Simulation summary

compound & symmetry & experimental value & theory & mean atomic volume [A^3/atom] \\
\hline
La2Cu2Sn & Cmmm & - & r²SCAN & 24.5 \\
Cu3TiSe4 & P-43m & - & r²SCAN & 22.3 \\
TiCd & P4/nmm & volume = 18.88 Å³/atom (diffraction) & PBEsol & 18.2 \\
LiTbS2 & R-3m & - & r²SCAN & 20.6 \\
Sr2NiSi3 & P-62m & - & r²SCAN & 22.0 \\
YIn3S6 & P21/m & - & r²SCAN+rVV10 & 21.4 \\
BaAg2Zn3 & Cmcm & - & r²SCAN & 21.5 \\
Zr3Cu4Ge2 & P-62m & - & r²SCAN & 15.8 \\